Task: estimate the HSE06 hybrid DFT result for ZrTiO4 (No. 7).
Answer: computed smallest direct gap 4.694 eV
As measured, ZrTiO4 (alloy, Pbcn) has a band gap of 3.65 eV (diffuse reflectance at room temperature).

Task: estimate the MVS result for LiAg2Ga3O6 (No. 12).
Answer: hole mass (harmonic mean over directions) 1.456 m_e

Task: estimate the r²SCAN+SOC result for Al2Sc2Zr (No. 139).
Answer: formation energy -0.18 eV per atom

Task: estimate the SCAN+rVV10 result for Sr2RuInO6 (Fm-3m) (remark: not the ground state).
Answer: hole mass (harmonic mean over directions) 1.803 m_e and largest spin moment on one atom 2.019 μB

Q: What does r²SCAN+rVV10 give for NaSnBr3 (No. 36) (+1% (010) biaxial strain)?
A: The energy relative to the unstrained cell is 0.516 meV/atom and the mean in-plane stress, positive in tension is 0.259 GPa.

Task: estimate the r²SCAN+D3(BJ) result for Na2H2S (No. 15).
Answer: computed band gap 4.26 eV

Task: estimate the PET-MAD-S 1.6 (machine-learned potential) result for CsRbGeCl4 (No. 107) (+1% uniaxial deformation along [110]) (remark: without LO-TO splitting).
Answer: highest zone-center phonon 202 cm⁻¹

Task: estimate the r2SCAN meta-GGA result for PtAu2 (No. 63).
Answer: volume 16.8 Å³ per atom

Task: estimate the TM result for LaCoPtAs2 (No. 119).
Answer: magnetic moment 0.30 μB per atom

Task: estimate the PET-OMAD-S (machine-learned potential) result for α′-Ag3In (Pm-3m) (+0.5% uniaxial strain along [111]).
Answer: volume 17.8 Å³ per atom
Measurements on unstrained Ag3In (Pm-3m) find a volume of 17.79 Å³/atom (diffraction).

Task: estimate the PET-OMat-S (machine-learned potential) result for TiV (Imma).
Answer: bulk modulus 129 GPa

Task: estimate the HSEsol result for LaZn2P2 (No. 139) (remark: without LO-TO splitting).
Answer: highest zone-center phonon 292 cm⁻¹

Task: estimate the rSCAN result for Hf2Ga (No. 139) (remark: doubtful: it includes the strain energy of another functional's geometry).
Answer: formation energy -0.37 eV per atom

Q: What does SevenNet-0+D3(BJ) (machine-learned potential) give for K2La2SSe3 (P3m1) (remark: without LO-TO splitting)?
A: The highest zone-center phonon is 225 cm⁻¹.

Q: What does AM05 give for LiTiIrSn (No. 216)?
A: The volume is 15.2 Å³ per atom.

Q: What does DFT-LDA give for MgIrZn2 (No. 139)?
A: The density of states within about 0.2 eV of the Fermi level is 0.336 states/eV per atom and the mean Fermi velocity is 7.088 10⁵ m/s.

Task: estimate the PET-OMat-S (machine-learned potential) result for MoAgNi2 (No. 139).
Answer: elastic constant C44 94.70 GPa and Poisson's ratio (Hill average) 0.399

Q: What does rVV10 give for VSnS3Se (No. 6)?
A: The volume is 22.0 Å³ per atom.

Q: What does r2SCAN meta-GGA give for Ti4GeC2P (P-6m2)?
A: The volume is 13.0 Å³ per atom.

Q: What does HSE06 hybrid DFT give for AgCu4Al3 (No. 156) (remark: doubtful: it includes the strain energy of another functional's geometry)?
A: The formation energy is 0.00 eV per atom.

Task: estimate the HSE06 hybrid DFT result for HfTiSi2S8 (No. 119) (-1.5% uniaxial deformation along [100]).
Answer: computed band gap 1.84 eV

Q: What does SevenNet-l3i5 (machine-learned potential) give for NiSb2 (No. 225) (remark: without LO-TO splitting)?
A: The highest zone-center phonon is 70 cm⁻¹.

Task: estimate the rigid-ion Morse (force field) result for cubic perovskite CaSnO3 (No. 221).
Answer: volume 12.9 Å³ per atom
In experiments on CaSnO3 (Pm-3m), the volume is 10.97 Å³/atom (diffraction).

Task: estimate the optB86b-vdW result for Zr2TiGeO8 (No. 21) (remark: doubtful: it includes the strain energy of another functional's geometry).
Answer: formation energy -3.03 eV per atom